First-principles data

Compound	Space group	System	Method	Remark	Result	measured
orthorhombic MgZnSiO4	Imma, orthorhombic	-	SevenNet-l3i5 (machine-learned potential)	-	atomic volume 9.9 Å^3/atom	-
monoclinic Ag3NbO4	C2/c, monoclinic	-	PET-OMat-S (machine-learned potential)	doubtful: it relaxed to a cell whose proportions differ from the given one's by over 8%	compression modulus 45 GPa	-
rhombohedral ordered Mg0.5Zn0.5SnO3	R3, rhombohedral	-	rigid-ion Morse (force field)	-	compression modulus 149 GPa	-
trigonal In3Ga2AlN6	P3m1, trigonal	-	PBE	-	calculated widest DOS gap near the Fermi level E_F 0.312 eV; calculated HOMO-LUMO energy gap ΔE_HL 0.312 eV	-
SnPb2GeSi8	Cm	-	PBEsol	-	ΔH_mix relative to Sn3GeSi8 (Cm) and Pb3GeSi8 (Cm) 2.132 meV per atom	-
tetragonal ordered In0.5Ga0.375Al0.125N	P-4, tetragonal	neutral aluminum on the indium site (Al(In)) (site 1 of 3), 32-atom supercell	PBE	-	calculated widest DOS gap near the Fermi level E_F 0.621 eV; calculated HOMO-LUMO energy gap ΔE_HL 0.621 eV	-
trigonal ordered W0.25Mo0.75N	P-3m1, trigonal	vanadium-on-tungsten substitution, 1 in every 4 substituted	r2SCAN	-	energy of substitution -2.17 eV	-
trigonal Pt2NiCuAl5(11-20) surface	P3m1, trigonal	slab thickness = 8.1 Å	LDA	doubtful: it includes the strain energy of another functional's geometry	surface energy γ 1.52 J/m2	-
MnAu2Al	Fm-3m	-	PBE	-	electronic density of states near the Fermi level (within about 0.4 eV) 0.401 states/eV per atom; spin polarization near the Fermi level -26.80 %; maximum local spin moment 3.768 μB	-
epsilon-Ag3Sn(100) surface	-	slab thickness = 9.6 Å	r2SCAN	-	electronic density of states near the Fermi level (within about 0.2 eV) 0.266 states/eV per atom	-
trigonal Te	P3121	neutral O interstitial, 27-atom cell, from the pure elements	PBEsol	doubtful	formation energy -0.72 eV	-
skippenite (Bi2Se2Te)	R-3m	sheet, 2 layers	rev-vdW-DF2	-	calculated electronic band gap 0.60 eV	bulk Bi2Se2Te (alloy, R-3m): band gap 0.25 eV (ARPES at 10-80 K)